Simulation summary

Crystal & Space group & Case & experiment & Method & Remark & Volume [Å³ per atom] \\
\hline
Ti$_{3}$NbC$_{4}$ & P$\bar{4}$3m & - & - & PET-OMat-S (machine-learned potential) & - & 13.6 \\
CoAgSn$_{8}$ & C222 & - & - & optB86b-vdW & - & 24.0 \\
ordered Zr$_{0.5}$Ti$_{4.5}$Ge$_{3}$ & Amm2 & -0.8% isotropic strain within the (010) plane & - & GGA-PBEsol & - & 15.8 \\
ThMn$_{2}$ & P6$_{3}$/mmc & spins antiparallel between neighbouring (11$\bar{2}$0) planes & - & GGA-PBEsol & - & 16.4 \\
cubic Laves phase LuAl$_{2}$ & - & - & - & PBEsol+D3(BJ) & - & 18.1 \\
Ti$_{2}$TaCu$_{3}$ & P3m1 & under an applied pressure of 10 GPa & - & EAM (force field) & - & 13.9 \\
MgCeRu$_{2}$O$_{6}$ & R32 & under an applied pressure of 2 GPa & - & MACE-MPA-0 (machine-learned potential) & - & 11.3 \\
NbWSe$_{4}$ & P$\bar{6}$m2 & - & - & GFN1-xTB (tight binding) & - & 18.3 \\
Nb$_{2}$O$_{5}$ (diniobium pentoxide) & P2/m & ε_[010] = -1%, uniaxial & unstrained Nb2O5 (C2/c): volume 11.91 Å³/atom (diffraction) & r2SCAN meta-GGA & - & 13.7 \\
TiV$_{3}$O$_{8}$ & P2/m & - & - & SevenNet-0 (machine-learned potential) & - & 10.4 \\
rutile hafnium(IV) oxide & P4$_{2}$/mnm & ε_[110] = +2%, uniaxial & unstrained HfO2 (P21/c): volume 11.53 Å³/atom (diffraction) & SevenNet-0+D3(BJ) (machine-learned potential) & - & 12.7 \\
NaAgClBr & R3m & +2% isotropic strain within the (0001) plane & - & MACE-MPA-0 (machine-learned potential) & - & 25.2 \\
T′-phase lanthanum copper oxide & - & ε_[100] = +1%, uniaxial & unstrained La2CuO4 (Cmce): volume 13.63 Å³/atom (diffraction) & PBE+D3 & - & 14.6 \\
CoMn2O4 & Fd-3m & - & - & GGA-PBEsol & not the ground state & 9.5 \\
CoIr$_{3}$Si$_{4}$ & Pm & - & - & GGA-PBE & - & 13.7 \\
ScAlSi2O7 & C2 & +1.5% biaxial strain in the (100) plane & - & GGA-PBE & - & 10.9 \\